With DFT (r2SCAN), we obtain for Ni4CeLiAs4 (Cmmm) a largest atomic moment of 0.86 μB, a magnetisation of 0.06 T and a size of the spin polarisation at Fermi level of 14 %.
Calculations on Fe5Li2S8 (C2) with DFT (r2SCAN) yield a density of 3.00 g/cm³, an energy above competing phases of 20 meV/atom and a cohesive energy of 4.07 eV/atom.
Calculations on TiMgLu2O6 (C2/m) with hybrid DFT (HSE06) yield a calculated least direct gap of 3.30 eV.
With DFT (r2SCAN), we obtain for ThFe3Ni2 (P6/mmm) an energy of formation of -0.1 eV per atom.
Calculations on FeLi5N3 (Cc) with hybrid DFT (HSE06) yield a calculated band gap of 0.7 eV.
With DFT (r2SCAN), we obtain for Co2FeV (Fm-3m) an energy of formation of -0.2 eV per atom.
Experimentally, CdRbCl3 (Pnma) has a volume of 26.90 Å³/atom (diffraction). Calculations on CdRbCl3 (P4/mmm) with r²SCAN+rVV10 yield a volume of 27 Å³ per atom.
With PBEsol, on the structure from r²SCAN+U, we obtain for CoTl3Cl5 (I4/mcm) an electronic permittivity in PBEsol of 4.75.
With DFT (r2SCAN), we obtain for SnPdMg2Pr (I4/mmm) a density of 6.01 g/cm³ and an energy above competing phases of 7 meV/atom.
Calculations on LaMnSiF (P4/nmm) with r²SCAN+rVV10 yield an energy of formation of -1.9 eV per atom.
Calculations on WNbLiO6 (P-421m) with DFT-PBE yield a calculated band gap of 2.4 eV.
Calculations on Zn4Au3La4Si3 (Amm2) with DFT (r2SCAN) yield a density of 8.00 g/cm³, an energy above competing phases of 19 meV/atom, a cohesive energy of 4.00 eV/atom and a states at Fermi level of 0.70 per eV per atom.
Experimentally, NbCu3S4 (P-43m) has a volume of 20.80 Å³/atom (294 K, diffraction). Calculations on NbCu3S4 (Fmm2) with r²SCAN+rVV10 yield a volume of 19 Å³ per atom.
Calculations on WCl4 (P21/c) with r²SCAN+U+rVV10 yield a calculated least direct gap of 1.13 eV.
Calculations on BeMgF4 (I41/a) with r²SCAN0 yield a calculated least direct gap of 11.75 eV, a density of 3.43 g/cm³ and an energy above competing phases of 85 meV/atom.
Calculations on InLi5O4 (C2/m) with DFT (r2SCAN) yield an energy of formation of -2.0 eV per atom.
With hybrid DFT (HSE06), we obtain for Cs2LiScI6 (Fm-3m) a calculated band gap of 3.3 eV.
With DFT-PBE, we obtain for YCa2H7 (Immm) a net moment of 0.0 μB per atom.
Calculations on Rh2GdS (P4mm) with DFT (r2SCAN) yield a net moment of 1.8 μB per atom.
Calculations on Ga3Ni5Tb4 (Pm) with DFT-PBE (remark: 4f levels left out) yield a calculated band gap of 0.0 eV.
With r²SCAN+rVV10, we obtain for Ba2P2PoS5 (P1) a density of 4.17 g/cm³ and a cohesive energy of 4.17 eV/atom.
Calculations on CsCoC2O6 (R-3) with DFT (r2SCAN) yield a density of 4.00 g/cm³ and a cohesive energy of 5.29 eV/atom.
Calculations on PtLa2O2 (P-3m1) with DFT (r2SCAN) yield an electronic permittivity by r2SCAN of 7.66.
With r²SCAN+U+rVV10, we obtain for FeAgRb2Cl6 (P-3m1) an energy of formation of -1.5 eV per atom.